First-principles data

DFT (LDA) gives Mn2CoGe (space group F-43m) a magnetic moment per atom of 0.7 μB per atom. In experiments on it, the saturation moment per atom is 0.7475 μB (polycrystal, 5 K, SQUID).
PET-OMat-S (machine-learned potential) gives Au3W2Nb (space group P4/mmm) an E_form of 0.3 eV per atom.
rVV10 predicts that Sn2HfS6 (space group R-3) has a stiffness matrix element C13 of 14.41 GPa, a stiffness matrix element C33 of 33.36 GPa, a stiffness matrix element C44 of 8.88 GPa and a polycrystalline Poisson's ratio ν (Hill average) of 0.272.
hybrid DFT (HSE06) gives TiGeAs (space group I4mm) an atomic volume of 16 Å^3/atom.
DFT (r2SCAN) predicts that Sn2Ge4SiC (space group Fmm2) has an atomic volume of 22 Å^3/atom.
DFT (r2SCAN) predicts that WBaAs3 (space group C2/m) has a mean first-shell distance at the As site of 2.473 angstrom.
MACE-MPA-0 (machine-learned potential) gives BaSrPt2O6 (space group Amm2) an atomic volume of 14 Å^3/atom.
SevenNet-l3i5 (machine-learned potential) gives AlTaMg2B8 (space group P6/mmm) an E_form of -0.3 eV per atom.
DFT (r2SCAN) predicts that Zn2WTi3 (space group P4/mmm) has an average DOS within approximately ±0.2 eV of the Fermi level of 0.749 states/eV per atom, a polarization-averaged intraband plasma energy of 3.445 eV, an in-plane Drude plasma frequency of 3.967 eV, a c-axis Drude plasma frequency of 2.036 eV, a direction-averaged resistivity scaling figure of merit (ρ0λ) of 14.02 10⁻¹⁶ Ω m² and a ρ0λ within the basal plane of 10.70 10⁻¹⁶ Ω m².
PET-OMAD-S (machine-learned potential) gives Nb2Ta2V (space group C2/m) a G_VRH of 20.93 GPa, a polycrystalline Young's modulus (Hill) of 60.18 GPa, a polycrystalline Poisson's ratio ν (Hill average) of 0.437, a polycrystalline longitudinal sound velocity of 3.979 km/s, a polycrystalline shear wave velocity of 1.328 km/s and a θD from elastic constants of 175.8 K.
hybrid DFT (HSE06) predicts that tetranickel nitride (space group Pm-3m) (-2.4% (001) biaxial strain, out-of-plane dimension fixed) (remark: doubtful: the cells may be in different spin or electronic states, so their differences needn't come from the stated change) has an average DOS within approximately ±0.2 eV of the Fermi level of 0.312 states/eV per atom, a spin polarisation in the vicinity of the Fermi level of -37.34 %, a highest spin moment of any atom of 1.039 μ_B, an E(ε) − E(0) of -56.38 meV atom⁻¹ and a mean in-plane normal stress in the tension-positive convention of -13.84 GPa.
DFT (r2SCAN) predicts that spinel Ti2MgO4 (+2% [001] uniaxial strain, lateral dimensions fixed) has an average DOS within approximately ±0.4 eV of the Fermi level of 0.611 states/eV per atom, an E(ε) − E(0) of 3.406 meV atom⁻¹ and a σ (uniaxial, tension positive) of 4.994 GPa.
DFT (PBEsol) predicts that ordered In1.5Al0.5Se3 (space group R3) ((0001) in-plane biaxial strain of -0.75%) (remark: without LO-TO splitting) has a top zone-centre optical mode of 270 cm^-1.
mBEEF gives AlBP2 (space group P3m1) (external pressure of 5 GPa) an atomic volume of 15 Å^3/atom.
hybrid DFT (HSE06) gives GaAl2B6 (space group R-3m) (remark: without LO-TO splitting) a top zone-centre optical mode of 976 cm^-1.
DD-r²SCANH gives cubic cadmium fluoride a calculated band gap of 7.4 eV. When CdF2 (Fm-3m) is measured, the band gap is 8.0 eV (approximate value).